Calculated properties

LaLuTeO6 in P212121 by DFT (r2SCAN) -> shear elastic modulus 52 GPa, Young's modulus (Y) 135 GPa
tellurium(IV) oxide in P2_12_12_1 by r2SCAN+rVV10 -> bulk modulus 35 GPa; vs measured: TeO2 (tetragonal, P41212): bulk modulus = 44.92 GPa (293 K, adiabatic, Hill average from single-crystal constants, ultrasonic pulse)
CdB4O7 in Pmn2_1 by DFT (r2SCAN) -> net spin moment 0.00 Bohr magnetons per atom
CsK3LaBi3S8 in R-3m by G0W0 with spin-orbit coupling -> calculated band gap E_g 2.25 eV
Ra24Ba4In24OSe19 in Cm by r2SCAN+rVV10 -> ΔE_f -1.47 eV per atom
Sc4Al2O9 in P-3c1 by DFT (r2SCAN) -> self-trapping energy for holes 0.66 eV, hole polaron level above the VBM 1.84 eV
KZr2O3 in P6_3/mmc by DFT (r2SCAN) -> net spin moment 0.00 Bohr magnetons per atom
CoTeSe in P2_13 by DFT (r2SCAN) -> calculated band gap E_g 0.00 eV
Ru2AlSi2 in I4/mmm by DFT (r2SCAN) -> ΔE_f -0.66 eV per atom
Ag4PbMg13In2Te20 in I-4 by r2SCAN+rVV10 -> formation energy with respect to competing phases 40 meV atom⁻¹
Li3In5O9 in Cm, O vacancy by the study of a defect (r2SCAN, against HSE06's band edges) -> formation energy of V_O at midgap in the O-poor limit -0.89 eV
Hf4NbC4N in Cm, isolated Cu impurity by DFT (r2SCAN) -> enthalpy of solution of Cu 3.37 eV, enthalpy of dissolution per Cu atom at saturation 3.37 eV, volume change per Cu solute atom 2.1 Å^3, change in heat of solution ΔH_sol on going from the elemental reference to saturation 0.00 eV
NiCuH in P4/mmm by RPBE -> E_ads(H) from RPBE -0.10 eV
Cd15PbGe8Si8P32 in P-4, (100) surface by DFT (r2SCAN) -> surface energy γ 0.84 J/m^2
NiTeO3 in P6322 by r2SCAN+U -> maximum local magnetic moment 1.70 μB, volume magnetization μ_0M 0.00 T, energy of the lowest non-ferromagnetic order relative to the ferromagnetic state -9 meV per magnetic atom; vs measured: NiTeO3 (Pnma): ordered moment = 1.88 μB (for Ni, along b, 2.5 K, neutron powder diffraction)
RbNaCaLu4O8 in P2_1/m by DFT (r2SCAN) -> net spin moment 0.00 Bohr magnetons per atom
Ca8PbCu7F32 in Cmmm by r2SCAN+U -> average linear thermal expansivity at room temperature from a full QHA calculation with r2SCAN+U 18.1 10⁻⁶/K, fraction of the positive contribution to thermal expansion canceled by modes with negative Grüneisen parameters at room temperature (r2SCAN+U) 2 %
TiSi3O8 in P2 by hybrid DFT (HSE06) -> ΔE_f -2.97 eV per atom
AlOsNCl6 in Pc by evGW0 from r2SCAN -> smallest direct gap from eigenvalue self-consistent GW0 5.14 eV
Cu12Cd6Ge5PoTe24 in C2 by HSEsol -> net spin moment 0.00 Bohr magnetons per atom
WMo2O6 in I4/m by r2SCAN+U -> calculated band gap E_g 2.19 eV
SrRuSn4 in I4/mcm by DFT (r2SCAN) -> ΔE_f -0.30 eV per atom
Na4LiCu5O6F2 in P2_1/m by DFT (r2SCAN) -> mass per unit volume 4.40 g/cm3, formation energy with respect to competing phases 35 meV atom⁻¹, energy of cohesion 3.92 eV per atom, density of states at the Fermi level 0.13 per eV per atom
Mn40Fe15B in P1 by DFT (r2SCAN) -> maximum local magnetic moment 3.69 μB, volume magnetization μ_0M 0.04 T, absolute DOS spin polarization at E_F 7 %, energy of the lowest non-ferromagnetic order relative to the ferromagnetic state -106 meV per magnetic atom